At the HSE06@PBE level, CsCl (space group No. 221) (ε_biax = -1.5% in the (110) plane) shows a computed energy gap of 6.45 eV. Experiment gives unstrained CsCl (Pm-3m) a band gap of 8.3 eV. At the GGA-PBE level, NiAgCu₂ (space group No. 160) (-1% uniaxial deformation along [0001]) shows a computed energy gap of 0.00 eV. According to DFT-LDA, calomel (HgCl) (ε_biax = +2% in the (100) plane) has a computed energy gap of 1.81 eV. Experimentally, unstrained HgCl (I4/mmm) has a band gap of 3.5 eV. At the TPSS level, Ge₃Si₃N₈ (space group No. 146) shows a computed energy gap of 3.04 eV. According to PBE0@PBE, Pb4Zr2Sb2O13 (space group Imm2) (-3.6% uniaxial strain along [100], other dimensions held) has a computed energy gap of 3.17 eV. At the HSE03 level, Na₂ZnPbO₄ (space group No. 119) (under an applied pressure of 3 GPa) shows a computed energy gap of 1.99 eV. According to HSE06@PBE, Mg₂PBr (space group No. 187) ([1-100], [11-20] shear strain component = +3%) has a computed energy gap of 1.60 eV. According to HSE06@PBE, GaAl₂AsSb₂ (space group No. 44) (under an applied pressure of 1.5 GPa) has a computed energy gap of 1.16 eV. According to PBE+D3, In₆AlP₃Sb₄ (space group No. 160) has a computed energy gap of 0.00 eV. At the PBEsol+SOC level, InBNP (space group P3m1) shows a computed energy gap of 0.00 eV. According to DFT-LDA, L10 AuCu (ε_biax = +0.5% in the (001) plane) has a computed energy gap of 0.00 eV. At the r2SCAN+D4 level, Ga₄As₃Sb (space group No. 8) (same cell size and shape as Al₄As₃Sb) shows a computed energy gap of 0.46 eV. Measurements on GaAs0.75Sb0.25 (alloy, F-43m) find a band gap of 1.08 eV (film, 300 K, photoemission).